Computed values

the Ta-Rh-Fe-Al compound Ta₃RhFe₂Al₃ (P6̄2m, #189) was studied in MACE-MPA-0 (machine-learned potential), where its min. optical phonon freq. at Γ (imag. as negative) equals 86.77 cm^-1. Within MACE-MPA-0 (machine-learned potential), the Sc-Ru-Pt compound Sc₃Ru₂Pt (P4/mmm, #123) is found to have a c44 of 55.17 GPa, a Hill-averaged Poisson ratio of 0.303, a vL (polycrystal) of 5.207 km/s, a transverse acoustic velocity vT in polycrystalline form of 2.765 km/s and a θD^el of 358.9 K. Within SOGGA, the Co-Pt-Cu compound CoPt₄Cu₃ (I4/mmm, #139) is found to have a DOS within ~0.4 eV of EF of 1.028 states/eV per atom and a max. atomic spin moment ms of 1.969 Bohr magnetons. Ti2Cu (Fd-3m) was studied in DFT-PBEsol, where its volume per atom equals 15.0 Å3/atom. Ge₃Si (C2/m, #12) (uniaxially strained by +1.5% along [100], zero transverse strain) was studied in DFT-PBEsol (remark: doubtful: the gap is so narrow that the bands may be inverted), where its hole effective mass (harmonic mean over directions) equals 0.071 mₑ. Within PET-MAD-S 1.6 (machine-learned potential), GeNbF6 (Fm-3m) is found to have a volume per atom of 18.9 Å3/atom. Within rev-vdW-DF2, SnSc2Se4 (R-3m) is found to have a volume per atom of 25.1 Å3/atom. the hafnium zirconium platinum germanide HfZr₂Pt₄Ge₄ (Immm, #71) (at 4 GPa) was studied in hybrid DFT (HSE06), where its computed electronic band gap equals 0.00 eV. Within MN12-SX, the magnesium molybdenum sulfide MgMoS₄ (P2/c, #13) is found to have a computed electronic band gap of 0.00 eV. Within rev-vdW-DF2, GeSe₃Ti (R3̄, #148) is found to have a net magnetic moment μ of 0.00 μ_B/atom. Within DFT (r2SCAN), the Ti-Co-Pd compound Ti₈CoPd₃ (P4/mmm, #123) ((110) in-plane biaxial strain of +3%, no out-of-plane cell relaxation) is found to have a computed electronic band gap of 0.00 eV. Within DFT (r2SCAN), the Ru-Ir-Co compound RuIrCo (Pmm2, #25) is found to have a reflectance (589 nm) of 74.74 %, a RI at 589 nm of 3.199 and a RI at 193 nm of 0.872. the niobium carbide Nb₂C (P3̄m1, #164) (+3.6% shear deformation between [11̄00] and [112̄0]) was studied in r2SCAN+rVV10, where its DOS within ~0.2 eV of EF equals 0.330 states/eV per atom and its Fermi velocity averaged over the Fermi surface equals 3.261 10⁵ m/s. Within optB88-vdW, AsAu₃Se₃ (R3c, #161) (lattice fixed to that of Ag₃AsSe₃) is found to have a computed electronic band gap of 1.13 eV. Within PBEsol+DMFT, the magnesium vanadium oxide MgV₂O₅ (Cmcm, #63) (at 12 GPa) is found to have a largest long-lived d-shell local moment in the paramagnetic state of 1.003 Bohr magnetons and a max. d-shell μ_inst of 1.590 Bohr magnetons. Within DFT (r2SCAN), Hf2NiCu3AlGa (P3m1) (at 2.5 GPa) is found to have a DOS within ~0.4 eV of EF of 0.391 states/eV per atom. Within WC, the Sr-Mg-Ag-In compound SrMgAg₂In₂ (P3̄m1, #164) ((0001) in-plane biaxial strain of +1%) is found to have a DOS within ~0.2 eV of EF of 0.435 states/eV per atom. the Sr-Pt-Au-Ga compound Sr₂PtAuGa₁₂ (I4/mmm, #139) ((100) in-plane biaxial strain of +2%) was studied in hybrid DFT (HSE06), where its computed electronic band gap equals 0.00 eV. Within mBEEF, BaFeO₆Te (P312, #149) is found to have a conduction-band effective mass of 3.05 mₑ. Within hybrid DFT (HSE06), the iron titanium silicide Fe₄TiSi₃ (P4/mmm, #123) ((001) in-plane biaxial strain of +2%) is found to have a computed electronic band gap of 1.03 eV. Within PBEsol+DMFT, the manganese gallium germanide Mn₆GaGe (P4/mmm, #123) is found to have a largest long-lived d-shell local moment in the paramagnetic state of 2.868 Bohr magnetons and a max. d-shell μ_inst of 3.225 Bohr magnetons. Within DFT-PBEsol, O₂SYb₂ (P3̄m1, #164) (at 3 GPa) is found to have a θD^el of 401.4 K. Sc6IrCo5 (Cmmm) was studied in SevenNet-0 (machine-learned potential), where its volume per atom equals 15.6 Å3/atom. AsBaBiO₆ (P312, #149) was studied in mTASK, where its conduction-band effective mass equals 0.70 mₑ. Within rev-vdW-DF2, Mo₃SSe₅ (Cm, #8) ((001) in-plane biaxial strain of +0.75%) is found to have a hole effective mass (harmonic mean over directions) of 0.961 mₑ, an elastic strain energy of 0.671 meV atom⁻¹ and a mean in-plane stress σ∥ (positive = tensile) of 0.860 GPa. Within DFT (LDA), Cu2InGaS4 (I-42m) (remark: doubtful: the gap is so narrow that the bands may be crossed or inverted) is found to have a computed electronic band gap of 0.14 eV. the Ba-Sn compound BaSn (P6₃/mmc, #194) was studied in DFT-PBEsol, where its volume per atom equals 41.6 Å3/atom. Experimentally, BaSn (Cmcm) has a volume of 38.53 Å³/atom (diffraction). ZnHg4STe4 (Imm2) was studied in DFT (r2SCAN), where its mass per unit volume equals 7.327 g/cm3, its mean NN distance equals 2.719 angstrom, its cell parameter a equals 4.469 angstrom, its b-axis length equals 4.509 angstrom, its lattice parameter c equals 31.72 angstrom and its mean bond length between the Zn site and its 4 nearest neighbours equals 2.566 angstrom. Within DFT-PBEsol, the Zn-Sn-Bi compound ZnSnBi₂ (Pmmn, #59) (uniaxial strain ε = +1% along [001]) is found to have a DOS within ~0.2 eV of EF of 0.471 states/eV per atom, an elastic strain energy of 0.321 meV atom⁻¹ and a stress along the uniaxial loading direction (positive for tension) of 0.307 GPa. AlSe (P63mc) was studied in rVV10, where its computed electronic band gap equals 1.11 eV. the molybdenum chromium carbide MoCr₂C (Cmcm, #63) (uniaxial strain ε = -1.5% along [100]) was studied in DFT (r2SCAN), where its cell parameter a equals 2.886 angstrom, its b-axis length equals 8.565 angstrom, its lattice parameter c equals 6.751 angstrom, its mass per unit volume equals 8.436 g/cm3, its mean NN distance equals 2.119 angstrom and its shortest Mo–neighbor distance in the first coordination shell equals 2.276 angstrom. GeLa₂Lu₂OSi (Cmcm, #63) was studied in DFT-PBEsol, where its DOS within ~0.4 eV of EF equals 0.725 states/eV per atom and its total-energy difference E − E(ordered I4mm) equals 0.610 meV atom⁻¹.